lead telluride (PbTe) in P6₃/mmc, #194, +2.4% biaxial strain in the (11-20) plane, other dimensions held by WC => theoretical Eg (direct) 0.276 eV [experiment: unstrained PbTe (rocksalt, Fm-3m): smallest direct gap 0.32 eV (300 K, direct)]
silver aluminum selenide (AgAlSe₂) in P-4m2, #115, +1.5% biaxial strain in the (001) plane by hybrid DFT (HSE06) => theoretical Eg (direct) 1.762 eV [experiment: unstrained AgAlSe2 (I-42d): band gap 2.7 eV (powder, diffuse reflectance)]
α-GeSe in Pnma, #62, -0.5% biaxial strain in the (001) plane by hybrid DFT (HSE06) => theoretical Eg (direct) 1.416 eV [experiment: unstrained GeSe (orthorhombic layered, Pnma): smallest direct gap 1.21 eV (300 K, photoreflectance)]
Li₂GeSe₂Te in Imm2, #44, +3% biaxial strain in the (001) plane, other dimensions held by AM05 => theoretical Eg (direct) 1.013 eV